First-principles data

[Stillinger-Weber (force field)] Zn3Se2Te (#44), (001) in-plane biaxial strain of -1.5%: average volume per atom = 24 Å³ per atom
[optPBE-vdW] CuAl5 (#47): average volume per atom = 16 Å³ per atom
[LDA] Ca2MgN2 (#12), (001) in-plane biaxial strain of -1%: average volume per atom = 16 Å³ per atom
[HISS] NiAu7 (#225): average volume per atom = 17 Å³ per atom
[r2SCAN] ZnInAsTe (#160): average volume per atom = 29 Å³ per atom
[r2SCAN] SrPtAs (#187): average volume per atom = 24 Å³ per atom
[LDA] Al2P (C2/m): average volume per atom = 16 Å³ per atom
[HSE06] Nb2TaTiSi2 (#71): average volume per atom = 16 Å³ per atom
[r2SCAN] Ba3P6N8O6 (#147): average volume per atom = 13 Å³ per atom; vs expt.: volume = 13.03 Å³/atom (297 K, diffraction)
[BEEF-vdW] InGaTe2 (#140), uniaxial strain ∥ [100]: -1%: average volume per atom = 33 Å³ per atom
[HISS] TaRh2Al (#123): average volume per atom = 14 Å³ per atom
[optB88-vdW] CaCd4Se4Te (#8): average volume per atom = 26 Å³ per atom
[PBEsol] TiTaAuC (#160): average volume per atom = 14 Å³ per atom
[r2SCAN+D3(BJ)] GeAsSe (Pnna): average volume per atom = 26 Å³ per atom; vs expt.: volume = 24.94 Å³/atom (diffraction)
[LDA] LiAg3Sr4As4 (I-42m): average volume per atom = 23 Å³ per atom
[MS2] MgGa2Se4 (P-42m): average volume per atom = 25 Å³ per atom
[PBEsol] Ti4CuAg (#123): average volume per atom = 16 Å³ per atom
[GFN1-xTB (tight binding)] InGa2BAs4 (#160): average volume per atom = 22 Å³ per atom
[optPBE-vdW] NiSn4 (#69): average volume per atom = 25 Å³ per atom
[HSE06] rock salt InN (#225), uniaxial strain ∥ [110]: -1.5%: average volume per atom = 12 Å³ per atom; vs expt.: unstrained InN (P63mc): volume = 15.39 Å³/atom (diffraction)
[GFN1-xTB (tight binding)] In7N2P4As (#160), uniaxial strain ∥ [11-20]: -2.25%: average volume per atom = 24 Å³ per atom
[HSE06] NaAgGa2Te4 (#82), (001) in-plane biaxial strain of -2.25%: average volume per atom = 32 Å³ per atom
[PET-MAD-S 1.6 (machine-learned potential)] WZnAl2 (#119), under 10 GPa: average volume per atom = 14 Å³ per atom
[PBEsol] SnPb3O8 (#6): average volume per atom = 13 Å³ per atom
[optB88-vdW] Pt2Pd (I4/mmm): average volume per atom = 16 Å³ per atom
[SevenNet-0 (machine-learned potential)] SrAgGe3 (#107): average volume per atom = 23 Å³ per atom
[HSE12] Ti4In (#71): average volume per atom = 18 Å³ per atom
[PBEsol] CrRh (#51), under 6 GPa: average volume per atom = 12 Å³ per atom
[PET-OMat-S (machine-learned potential)] Ba4MgZn3Al2 (Cm): average volume per atom = 32 Å³ per atom
[PBEsol] K2HgSe (#225): average volume per atom = 30 Å³ per atom
[HSE06] BaMg2AgSi (#107): average volume per atom = 25 Å³ per atom
[MS2] half-Heusler TiPdGe: average volume per atom = 17 Å³ per atom; vs expt.: TiPdGe (P-62m): volume = 15.52 Å³/atom (293 K, diffraction)